Crystal; Space group; Case; Method; Remark; Result; observed
tantalum disulfide (TaS2); P6_3mc; in the TaSe2 lattice; PW91; -; calculated band gap 0.00 eV; -
cobalt antimony sulfide (CoSbS); P2_13; -2.4% equibiaxial strain in (001); DFT-PBEsol; -; mean electron effective mass 4.53 m_e; -
hafnium monosilicide (HfSi); Cmmm; input structure: Cmmm, No. 65; DFT (LDA); -; density of states within about 0.4 eV of the Fermi level 0.521 states/eV per atom; -
Ti3IrSi4 (titanium iridium silicide); Pm; +1% equibiaxial strain in (001); MACE-MPA-0 (machine-learned potential); -; "energy relative to the unstrained cell 1.675 meV/atom; mean in-plane stress, positive in tension 1.857 GPa"; -
kyawthuite (bismuth antimonate); -; +3.6% shear, axes [010] and [001]; DFT-PBEsol; -; "mean distance to the nearest neighbour 2.022 Å; shortest distance from O to its first shell of neighbours 1.963 Å; longest distance from O to its first shell of neighbours 2.319 Å"; -
Hg4SSe3; Pm; -; PET-MAD-S 1.6+D3(BJ) (machine-learned potential); -; formation energy -0.25 eV/atom; -
Al4PAs2Sb; Pm; -1.5% biaxial strain in the (010) plane; DFT-PBEsol; without LO-TO splitting; highest zone-center phonon frequency 427 cm-1; -
GaTe; R3m; -; rev-vdW-DF2; -; "density 5.345 g/cm³; mean distance to the nearest neighbour 2.572 Å; lattice constant a 4.109 Å; lattice constant c 25.16 Å; shortest distance from Ga to another atom 2.450 Å"; GaTe (monoclinic, C2/m): density = 5.44 g/cm³
SnSi3O8; C2; -3.6% equibiaxial strain in (001); rigid-ion Morse (force field); -; "energy relative to the unstrained cell 4.584 meV/atom; mean in-plane stress, positive in tension -1.524 GPa"; -
SrCaNb2O6 (strontium calcium niobium oxide); P4/mmm; -; DFT-PBE; -; density of states at the Fermi level 0.265 states/eV per atom; -
Cs2LiSbI6; Fm-3m; -; DFT-r2SCAN; -; volume 43.3 Å³/atom; -
In2Sn; Fm-3m; on the lattice of Mg2Sn; optB86b-vdW; -; lowest optical phonon at the zone centre (negative if imaginary) 117.0 cm⁻¹; -
CdSn3O4 (cadmium tin oxide); P4mm; -; rev-vdW-DF2; -; "density 6.128 g/cm³; mean distance to the nearest neighbour 2.230 Å; lattice constant a 3.920 Å; lattice constant c 9.392 Å; mean distance from the Cd site to its 4 nearest neighbours 2.206 Å"; -
Al8As7Sb; Pm; +1% equibiaxial strain in (001); DFT (LDA); -; calculated band gap 1.10 eV; -
La-Cu compound LaCu2; P6/mmm; -; DFT-r2SCAN; -; volume 20.6 Å³/atom; volume = 20.81 Å³/atom (diffraction)
Cu3AsSe4; I-42m; +1% biaxial strain in the (001) plane; DFT-r2SCAN; -; strain normal to the (001) plane -1.271 %; -
CdB2HfO6; R-3; -; MACE-MPA-0 (machine-learned potential); -; lowest optical phonon at the zone centre (negative if imaginary) 115.8 cm⁻¹; -
Sb6STe8; -; sheet, +2.4% biaxial strain in its plane; DFT-PBEsol; -; ionization energy 5.09 eV; -
magnesium germanium nitride (MgGeN2); R-3m; -; vdW-DF-C09; -; formation energy -0.74 eV/atom; -
NaCoIrO4 (sodium cobalt iridium oxide); P4_122; -; DFT-r2SCAN; -; net magnetic moment 0.40 μB/atom; -
Fe; Im-3m; -; DFT (LDA); -; "density 8.889 g/cm³; mean distance to the nearest neighbour 2.384 Å; lattice constant a 2.753 Å; mean distance from the Fe site to its 8 nearest neighbours 2.384 Å"; density = 7.87 g/cm³ (α), a = 2.866 Å (bcc)
HfGe4SiN8; C2/m; -2.25% uniaxial strain along [001], other dimensions held; DFT-PBEsol; doubtful; energy relative to the unstrained cell 8.437 meV/atom; -
ZnIn2Se4; Fd-3m; -; DFT-PBEsol; -; volume 24.5 Å³/atom; ZnIn2Se4 (I-4): volume = 26.60 Å³/atom (diffraction)
AuCu3-type ThSn3; Pm-3m; under biaxial strain of -3% in the (001) plane, other dimensions fixed; PET-MAD-S 1.6 (machine-learned potential); -; lowest optical phonon at the zone centre (negative if imaginary) 70.00 cm⁻¹; -
alpha-Sr3P2O8; R-3m; under biaxial strain of +1.6% in the (0001) plane, other dimensions fixed; DFT (LDA); -; static dielectric constant 23.9; -
Al2NP; Cm; -; DFT-HSE06; -; calculated smallest direct gap 1.421 eV; -
Tl-Al compound Tl3Al; P-6m2; -; DFT-PBE; -; volume 28.1 Å³/atom; -
WMo; Cmme; +3% biaxial strain in the (100) plane; EAM (force field); -; volume 16.4 Å³/atom; -
TaWC2; P4/mmm; +1.5% biaxial strain in the (001) plane; DFT-PBEsol; doubtful; energy relative to the unstrained cell 13.24 meV/atom; -
Na-Gd-Ga compound NaGdGa6; P4/mmm; -; DFT-PBE; -; formation energy -0.24 eV/atom; -
PtNiTe2; P-3m1; -; PET-OMat-S (machine-learned potential); -; bulk modulus 103 GPa; -
Nb2CN; P3m1; +3.6% uniaxial strain along [1-100]; DFT-r2SCAN; -; "density of states within about 0.2 eV of the Fermi level 0.581 states/eV per atom; mean Fermi velocity 4.156 10⁵ m/s"; -